DFT results

We ran r2SCAN on monoclinic GaY2ScN4 [Cm] (remark: without LO-TO splitting) and found that its top zone-centre optical mode is 616 cm-1.
Experimentally, unstrained GeO2 (rutile, P42/mnm) has a highest zone-centre phonon of 870 cm⁻¹ (single crystal, nonpolarized backscattering Raman). When orthorhombic GeO2 [Ima2] (uniaxial [100] strain of -1%) is calculated with PBEsol (remark: without LO-TO splitting), the top zone-centre optical mode is 965 cm-1.
Measurements on TiAl2 (Cmmm) find a volume of 16.09 Å³/atom (diffraction). We ran optPBE-vdW on orthorhombic TiAl2 [Pmmn] and found that its cell volume per atom is 16.8 Å^3/atom.
We ran HISS on trigonal Co2Sn2Si [P-3m1] and found that its cell volume per atom is 16.0 Å^3/atom.
In the lab, BP (F-43m) shows a smallest direct gap of 4.25 eV (film, photo- and electroreflectance). We ran GW (G₀W₀@HSE06) on wurtzite BP (ε = +3% along [11-20], all other strain components zero) and found that its calculated E_g^dir is 3.561 eV.
We ran PET-OMAD-S (machine-learned potential) on hexagonal Y3CuIn2Al3 [P-62m] and found that its ΔE_f is -0.51 eV per atom.
We ran HSE06 on tetragonal ZnHg4Se5 [I-4m2] and found that its calculated E_g^dir is 0.225 eV.
When triclinic Ag2Au3Sn [P1] is calculated with MACE-MPA-0 (machine-learned potential), the ΔE_f is -0.06 eV per atom.
When trigonal Ba3TiSn2O9 [P-3m1] is calculated with RS-DDH, the calculated E_g is 4.77 eV.
When tetragonal TiPdAu [I4mm] (ε_biax = -1% in the (110) plane) is calculated with PET-OMAD-S (machine-learned potential), the cell volume per atom is 15.4 Å^3/atom.
Measurements on RbH (Fm-3m) find an optical gap of 4.91 eV (at an unstated temperature, by optical transmission). We ran MN15-L on hexagonal RbH [P6_3/mmc] and found that its calculated E_g is 2.44 eV.
We ran PBEsol on monoclinic Cs3Rb3Au4I2 [C2/m] and found that its cell volume per atom is 46.2 Å^3/atom.